Task: estimate the DFT-HSE06 result for L12 MnNi$_{3}$ (uniaxial [110] strain of +2%, laterally clamped).
Answer: calculated energy gap 0.00 eV
In the lab, unstrained MnNi3 (ordered fcc, Pm-3m) shows a band gap of 0 eV (metallic, no gap).

Q: What does MACE-MPA-0 (machine-learned potential) give for Ba1 Li1 Sb2 Sc1 (space group I-4m2)?
A: The enthalpy of formation is -0.88 eV per atom.

Task: estimate the WC result for diyttrium carbide electride (remark: doubtful: it includes the strain energy of another functional's geometry).
Answer: enthalpy of formation -0.35 eV per atom

Q: What does PET-MAD-S 1.6 (machine-learned potential) give for theta-alumina ((001) plane strained biaxially by +2%)?
A: The cell volume per atom is 9.7 Å³/atom.
Experimentally, unstrained Al2O3 (C2/m) has a volume of 9.37 Å³/atom (diffraction).

Task: estimate the DFT-PBEsol result for MgYZn2Hg (space group I-4m2).
Answer: DOS within ~0.2 eV of E$_{F}$ 0.571 states/eV per atom

Task: estimate the rev-vdW-DF2 result for ScNbGa (space group P4/nmm) (remark: doubtful: the cell isn't fully relaxed).
Answer: cell volume per atom 19.1 Å³/atom

Task: estimate the r²SCAN+rVV10 result for barium zincate (BaZnO$_{2}$) (space group P3$_{1}$21) ([1-100] axis strained uniaxially by -2%).
Answer: E(ε) − E(0) 1.889 meV atom⁻¹ and uniaxial stress σ (positive in tension) -1.813 GPa

Task: estimate the PET-MAD-S 1.6 (machine-learned potential) result for Ba1 Bi2 Na4 (space group R-3m).
Answer: lowest zone-centre optic mode frequency (negative when imaginary) 39.59 cm^-1